Task: estimate the GGA-PBEsol result for β-tin Ge [I4₁/amd] (remark: doubtful).
Answer: relative energy (diamond lattice taken as zero) 154.9 meV per atom

Task: estimate the GGA-PBE result for InAlSb2 [P3m1].
Answer: C33 88.33 GPa, C44 18.92 GPa, VRH Poisson's ratio 0.268, Vickers hardness HV from an empirical formula 3.485 GPa, polycrystalline P-wave velocity 3.887 km s⁻¹ and shear sound speed (polycrystalline) 2.189 km s⁻¹

Q: What does WC give for monoclinic ZnCo₂O₃ [C2/m] (no spin) (remark: doubtful: it includes the strain energy of another functional's geometry)?
A: The energy relative to the ferromagnetically initialized state is 324.8 meV per Co atom.

Q: What does MACE-MPA-0+D3(BJ) (machine-learned potential) give for MoSSe [P-3m1] (-3% biaxial strain in the (0001) plane)?
A: The cell volume per atom is 18 Å³ per atom.

Q: What does GGA-PBE give for trigonal PtTe₂ [P3̄m1]?
A: The DOS at the Fermi level is 0.450 states/eV per atom.

Task: estimate the HSE06 result for rhombohedral BiSb [R3m] (remark: doubtful: the gap is so narrow that the bands may be crossed or inverted).
Answer: computed bandgap 0.1 eV

Q: What does rigid-ion Morse (force field) give for orthorhombic perovskite TiBaO₃ (+3% uniaxial strain along [010]) (remark: doubtful)?
A: The E(ε) − E(0) is 7.658 meV per atom and the uniaxial stress σ (positive in tension) is 6.295 GPa.

Task: estimate the GFN1-xTB (tight binding) result for orthorhombic Al₃PAs₂ [Cmc2₁].
Answer: cell volume per atom 21 Å³ per atom

Task: estimate the GFN1-xTB (tight binding) result for tetragonal GeSi₄C₅ [I4̄m2].
Answer: Voigt–Reuss–Hill shear modulus 131.7 GPa, Young's modulus (Voigt–Reuss–Hill average) 323.1 GPa, C11 396.5 GPa, C12 57.41 GPa and C13 136.0 GPa

Q: What does PET-MAD-S 1.6 (machine-learned potential) give for cubic Zn₄TeO₇ [F4̄3m]?
A: The Voigt–Reuss–Hill shear modulus is 33.49 GPa, the Young's modulus (Voigt–Reuss–Hill average) is 93.02 GPa, the C11 is 159.5 GPa, the C12 is 129.6 GPa, the C44 is 56.97 GPa and the VRH Poisson's ratio is 0.389.

Q: What does GGA-PBE give for HfZr2TiO8 [Cm]?
A: The shortest center-to-vertex distance in the O coordination polyhedron is 1.922 Å and the maximum distance from O to its first-shell neighbors is 2.247 Å.

Task: estimate the LDA result for β-Li3N [P63/mmc] (+0.75% biaxial strain in the (10-10) plane).
Answer: cell length c 6.206 Å, ρ 1.793 g/cm³, average nearest-neighbor distance 2.013 Å, shortest center-to-vertex distance in the Li coordination polyhedron 1.993 Å, maximum distance from Li to its first-shell neighbors 2.280 Å and (101̄0) out-of-plane strain -0.351 %
When unstrained Li3N (P63/mmc) is measured, a = 3.562, c = 6.336 Å (293 K, powder X-ray diffraction). When unstrained Li3N (phase not stated) is measured, the density is 1.27 g/cm³ (hexagonal).

Q: What does GGA-PBE give for hexagonal SiGe [P6₃mc] (on the lattice of SiSn) (remark: doubtful)?
A: The C44 is 31.39 GPa, the VRH Poisson's ratio is -0.110, the polycrystalline P-wave velocity is 4.671 km s⁻¹, the shear sound speed (polycrystalline) is 3.463 km s⁻¹ and the Debye temperature (elastic) is 365.6 K.

Q: What does GGA-PBE give for rhombohedral NbTaLi₂O₆ [R3]?
A: The lattice constant a is 5.189 Å, the cell length c is 13.96 Å, the ρ is 5.873 g/cm³, the average nearest-neighbor distance is 1.940 Å, the shortest center-to-vertex distance in the Ta coordination polyhedron is 1.912 Å and the maximum distance from Ta to its first-shell neighbors is 2.114 Å.

Task: estimate the rev-vdW-DF2 result for Mo2SeS3 [P3m1] (+0.8% biaxial strain in the (0001) plane).
Answer: (0001) out-of-plane strain -0.341 %

Q: What does r²SCAN give for tetragonal AlSnCoRu [P4mm]?
A: The net magnetization is 0.1 μB per atom.

Q: What does PET-OMAD-S+D3(BJ) (machine-learned potential) give for rhombohedral Ga₂PBr [R3m] (remark: without LO-TO splitting)?
A: The highest-frequency Γ mode without LO–TO splitting is 397 1/cm.

Task: estimate the GGA-PBEsol result for Na2Te [P63/mmc].
Answer: computed bandgap 1.0 eV

Q: What does r²SCAN give for hexagonal Lu₄AsPSe₃ [P6̄m2]?
A: The cell volume per atom is 26 Å³ per atom.

Task: estimate the GGA-PBE result for a 2D sheet of W₃MoS₂Se₆ (remark: doubtful).
Answer: conduction band minimum below the vacuum level 3.8 eV

Task: estimate the GGA-PBEsol result for trigonal Al₅GaP₃As₃ [P3m1] (+2% biaxial strain in the (0001) plane, other dimensions held).
Answer: CBM effective mass 0.15 m0

Q: What does WC+SOC give for hexagonal Ni₃As [P6₃/mmc]?
A: The computed bandgap is 0.0 eV.

Task: estimate the GGA-PBEsol result for In4Ga2N3As3 [Cm].
Answer: ρ 6.183 g/cm³, average nearest-neighbor distance 2.216 Å, lattice constant a 16.73 Å, unit-cell parameter b 3.669 Å, cell length c 7.792 Å and cell angle beta (conventional cell) 103.6 °

Q: What does GGA-PBE give for Pt3Cu [Pmmm]?
A: The lattice constant a is 2.764 Å, the unit-cell parameter b is 3.907 Å, the cell length c is 5.483 Å, the ρ is 18.19 g/cm³ and the average nearest-neighbor distance is 2.709 Å.